* CuGaGe in F-43m: PET-OMat-S (machine-learned potential) (remark: without LO-TO splitting) highest Γ-point phonon frequency 176 cm⁻¹
* La$_2$Rh$_3$Ge in R-3m, (0001) plane strained biaxially by -4.5%: r2SCAN (remark: without LO-TO splitting) highest Γ-point phonon frequency 270 cm⁻¹
* Ca$_2$CoNiIn$_4$ in Amm2: MACE-MPA-0 (machine-learned potential) (remark: without LO-TO splitting) highest Γ-point phonon frequency 167 cm⁻¹
* ZrTa2Mo in P4/mmm: HSE06 (remark: without LO-TO splitting) highest Γ-point phonon frequency 214 cm⁻¹
* Ta$_2$CB in P-6m2: MACE-MPA-0 (machine-learned potential) (remark: without LO-TO splitting) highest Γ-point phonon frequency 512 cm⁻¹
* RbMgZnBO$_3$Br$_2$ in R3, at the lattice parameters of KMgZnBO$_3$Br$_2$: SevenNet-l3i5 (machine-learned potential) (remark: without LO-TO splitting) highest Γ-point phonon frequency 1215 cm⁻¹
* PtCuAl in Ama2: PBEsol (remark: without LO-TO splitting) highest Γ-point phonon frequency 323 cm⁻¹
* orthorhombic palladium monosilicide, (001) plane strained biaxially by -1%: HSE06 (remark: without LO-TO splitting) highest Γ-point phonon frequency 398 cm⁻¹
* Rb$_2$AuH$_5$ in I4mm, (001) plane strained biaxially by +1.2%: PET-MAD-S 1.6+D3(BJ) (machine-learned potential) (remark: without LO-TO splitting) highest Γ-point phonon frequency 2142 cm⁻¹
* CsNaCdO$_2$ in C2/m: HSE06 (remark: without LO-TO splitting) highest Γ-point phonon frequency 463 cm⁻¹
* NbSi$_4$C$_5$ in P3m1: GFN1-xTB (tight binding) (remark: without LO-TO splitting) highest Γ-point phonon frequency 810 cm⁻¹
* Sn4Si3C in P3m1, +0.75% biaxial strain in the (0001) plane: PBEsol (remark: without LO-TO splitting) highest Γ-point phonon frequency 532 cm⁻¹
* PdCu$_4$ in I4/m, uniaxial [001] strain of +2.25%: MEAM (force field) (remark: without LO-TO splitting) highest Γ-point phonon frequency 210 cm⁻¹
* PdPbF$_6$ in R-3, (0001)-plane biaxial strain: +2%, cell clamped out of plane: PET-MAD-S 1.6+D3(BJ) (machine-learned potential) (remark: without LO-TO splitting) highest Γ-point phonon frequency 551 cm⁻¹
* NbW$_5$Mo$_2$ in I4/mmm: PBEsol (remark: without LO-TO splitting) highest Γ-point phonon frequency 279 cm⁻¹
* altaite (lead monotelluride), uniaxial [111] strain of +3.6%: LDA (remark: without LO-TO splitting) highest Γ-point phonon frequency 52 cm⁻¹; vs expt.: unstrained PbTe (Fm-3m): highest zone-centre phonon = 31.69 cm⁻¹ (300 K, zone-centre TO phonon)
* YGa$_4$AlAs$_6$ in P3m1: r2SCAN+D3(BJ) (remark: without LO-TO splitting) highest Γ-point phonon frequency 368 cm⁻¹
* C49 zirconium disilicide: PBEsol (remark: without LO-TO splitting) highest Γ-point phonon frequency 447 cm⁻¹
* Ba$_3$Sr$_4$O$_7$ in Immm: PBEsol (remark: without LO-TO splitting) highest Γ-point phonon frequency 431 cm⁻¹
* MgCd$_5$Se$_4$Te$_2$ in P3m1: PET-OMat-S (machine-learned potential) (remark: without LO-TO splitting) highest Γ-point phonon frequency 246 cm⁻¹
* RaGa$_2$H$_6$ in R3m: PBEsol (remark: without LO-TO splitting) highest Γ-point phonon frequency 1758 cm⁻¹
* ordered In$_{0.2}$Ga$_{0.8}$P$_{0.6}$As$_{0.4}$ in R3m, +1.5% strain along [11-20], no Poisson relaxation: PBEsol (remark: without LO-TO splitting) highest Γ-point phonon frequency 368 cm⁻¹
* D022 niobium trialuminide in I4/mmm, uniaxial [100] strain of -1%: PET-OMat-S (machine-learned potential) (remark: without LO-TO splitting) highest Γ-point phonon frequency 355 cm⁻¹
* indium monoantimonide (InSb) in I4/m: MACE-MPA-0 (machine-learned potential) (remark: without LO-TO splitting) highest Γ-point phonon frequency 102 cm⁻¹; vs expt.: InSb (F-43m): highest zone-centre phonon = 179.5 cm⁻¹ (300 K, THz-TDS and far-FTIR reflectivity)